Simulation summary

| Crystal | Space group | System | measured | Functional | Result |
|---|---|---|---|---|---|
| C<sub>6</sub>H<sub>7</sub>N<sub>3</sub>O<sub>3</sub> | P2<sub>1</sub>/c | +1.6% isotropic strain within the (001) plane | - | RS-DDH | theoretical minimum direct band gap 5.854 eV |
| In<sub>2</sub>Al<sub>4</sub>As<sub>3</sub>P<sub>3</sub> | P3m1 | -1.5% isotropic strain within the (0001) plane | - | DFT-PBEsol | theoretical minimum direct band gap 0.953 eV |
| BaPbSn<sub>2</sub>O<sub>6</sub> | R32 | - | - | LC-ωPBE | theoretical minimum direct band gap 8.743 eV |
| CdP<sub>2</sub> | Pna2<sub>1</sub> | - | CdP2 (P43212): band gap 2.02 eV (single crystal, 293 K) | HSE12 | theoretical minimum direct band gap 2.709 eV |
| Ge<sub>3</sub>Si<sub>3</sub>C<sub>8</sub> | R3m | - | - | DFT-HSE06 | theoretical minimum direct band gap 1.558 eV |
| B<sub>2</sub>S<sub>2</sub>O<sub>9</sub> | C2 | +1.5% isotropic strain within the (001) plane | - | HSE06+D3 | theoretical minimum direct band gap 9.404 eV; reciprocal of the direction-averaged inverse hole effective mass 2.593 mₑ; energy difference ΔE with respect to the unstrained lattice 2.167 meV atom⁻¹; average of the two in-plane principal stresses (tension taken as positive) 2.514 GPa |
| Co<sub>4</sub>P<sub>4</sub>Se<sub>3</sub>S | R3 | - | - | HLE16 | theoretical minimum direct band gap 0.961 eV |
| CdSnO<sub>2</sub> | Imma | - | - | r²SCAN+rVV10 | theoretical minimum direct band gap 1.040 eV |